Calculations on Nb2TiTaC4 (P3m1) with DFT-HSE06 yield a cell volume per atom of 12.6 Å³/atom. Calculations on Sr2LiO2I (R-3m) with DFT-HSE06 yield a calculated energy gap of 3.37 eV. With PBEsol+U, we obtain for AsBiIr2S2 (No. 4) a calculated E_g^dir of 1.254 eV. Calculations on CdZnO2 (P3m1) with DFT-PBEsol yield a calculated energy gap of 0.00 eV. Calculations on Co3Bi (I4/mmm) with LDA+SOC yield an electronic DOS in a window of about ±0.2 eV centered on the Fermi energy of 1.384 states/eV per atom, a largest on-site spin moment of 1.274 μB and a largest magnitude of the atomic orbital moment μ_L of 0.127 μB. Calculations on Al6CrZr (No. 123) with LDA+SOC yield an electronic DOS in a window of about ±0.2 eV centered on the Fermi energy of 0.509 states/eV per atom, a largest on-site spin moment of 1.498 μB and a largest magnitude of the atomic orbital moment μ_L of 0.012 μB. Calculations on La2TaPt4Si3 (P-4m2) with optB88-vdW yield a cell volume per atom of 19.3 Å³/atom. With DFT-PBEsol, we obtain for C2CoNi (No. 6) an E_form of 0.54 eV atom⁻¹. Calculations on Cr3In4Mn4Mo4W (No. 215) with SevenNet-l3i5 (machine-learned potential) yield a lowest zone-center optical phonon frequency (negative if imaginary) of -61.34 cm⁻¹. With PET-MAD-S 1.6 (machine-learned potential), we obtain for Nb10Pb7 (No. 162) (remark: without LO-TO splitting) a highest optical phonon frequency at Γ of 229 cm⁻¹. With DFT-r2SCAN, we obtain for FePt3Rh2 (No. 156) an electronic DOS in a window of about ±0.2 eV centered on the Fermi energy of 1.228 states/eV per atom, a spin polarization near E_F of 2.85 % and a largest on-site spin moment of 3.183 μB. With DFT-r2SCAN, we obtain for rock-salt InN (on the lattice of HfN) (remark: doubtful: two programs disagree under PBEsol) an incompressibility of 287 GPa. As measured, unstrained InN (Fm-3m) has a bulk modulus of 170 GPa. With DFT-r2SCAN, we obtain for V2WO8 (P1) (P1 order with 75% unlike pairs) a m_e* of 1.27 m_e. Calculations on CoRhNi4Zn2C2 (I4/mmm) with rev-vdW-DF2 (remark: doubtful: it includes the strain energy of another functional's geometry) yield an E_form of -0.08 eV atom⁻¹. With r²SCAN+rVV10, we obtain for Se3Sn2 (No. 166) a cell volume per atom of 26.0 Å³/atom. With GW (G0W0 from HSE06), we obtain for LaCuOSe (P4/nmm) a calculated energy gap of 2.74 eV. Experimentally, LaCuOSe (P4/nmm) has a band gap of 2.8 eV (direct).